Computed values

formula, space group, system, theory, remark, result, experimental value
WMoAgAl5, P4/mmm, biaxially strained by +2.4% in the (100) plane, DFT-r2SCAN, -, lattice constant c 8.461 Å; density 6.910 g/cm³; mean distance to the nearest neighbour 2.726 Å; shortest distance from Mo to its first shell of neighbours 2.726 Å; longest distance from Mo to its first shell of neighbours 2.945 Å; strain normal to the (100) plane -2.212 %, -
Cu2CdSnO4, C2/m, biaxially strained by +1% in the (001) plane, DFT-PBEsol, doubtful, shortest distance from Cu to its first shell of neighbours 1.849 Å; longest distance from Cu to its first shell of neighbours 1.862 Å, -
silicon dioxide, I4/mmm, -, HSE06@PBE, -, computed band gap 7.2 eV, "SiO2 (amorphous, fused silica): band gap = 8.9 eV"
IrNi3Cu2Al4, P3m1, -, AM05, -, formation energy -0.4 eV/atom, -
VNbSe4, P-6m2, -, PBE+D3(BJ), -, volume 20 Å³/atom, -
Sn2ZrTiO6, Pmm2, +1% uniaxial strain along [001], DFT (LDA), -, electron effective mass 0.34 m_e, -
Ni4SiGe3, Pm, "ε_[001] = +1%, uniaxial", PET-OMat-S (machine-learned potential), -, volume 13 Å³/atom, -
La2YLuO6, P3m1, -, SevenNet-l3i5 (machine-learned potential), -, volume 15 Å³/atom, -
wurtzite carborundum, -, from an initial WZ structure, DFT-PBE, doubtful: it includes the strain energy of another functional's geometry, formation energy -0.3 eV/atom, "SiC (3C, F-43m): formation enthalpy = -62.7 kJ/mol (298 K)"
SnSSe, -, "atomically thin sheet, constrained to the PtSSe lattice", DFT-PBEsol, doubtful, electron affinity 5.2 eV, -
HgCdSe2, P3m1, pressurized to 4 GPa, DFT-PBE, -, volume 28 Å³/atom, -
AlB2P2Sb, P3m1, -, MACE-MPA-0 (machine-learned potential), -, volume 17 Å³/atom, -
WO3, Pm-3m, -, DFT-PBE, -, volume 14 Å³/atom, WO3 (P21/c): volume = 13.22 Å³/atom (diffraction)
MgHgCl4, P-4m2, -, PBE+D3(BJ), doubtful, lattice constant a 4.078 Å; lattice constant c 9.588 Å, -
Li2NaBi, Fm-3m, -, DFT-PBE, -, formation energy -0.5 eV/atom, -
Mo2Se3S, -, sheet, DFT-r2SCAN, doubtful, electron affinity 4.3 eV, -
cubic chromium mononitride, -, -, DFT-PBEsol, not the ground state; doubtful, mean distance to the nearest neighbour 2.027 Å; mean distance from the Cr site to its 6 nearest neighbours 2.027 Å, -
TiVO4, Imm2, -, DFT-PBE, -, volume 11 Å³/atom, -
TaNbSb2O10, Pm, biaxially strained by -2.4% in the (001) plane, vdW-DF-C09, -, electron effective mass 0.55 m_e, -
Al2NP, P-6m2, -, vdW-DF-cx, -, lowest optical phonon at the zone centre (negative if imaginary) -281.6 cm⁻¹, -
stannite copper magnesium tin selenide, -, constrained to the Cu2CdSnSe4 lattice, DFT (LDA), -, computed band gap 0.0 eV, -
WMoTe4, P-6m2, -, GW (G₀W₀@PBE), -, computed band gap 1.0 eV, -
C11b Hf2Cu, -, -, DFT-PBEsol, -, formation energy -0.2 eV/atom, -
L12 Pd3Fe, -, -, DFT-r2SCAN, -, volume 14 Å³/atom, -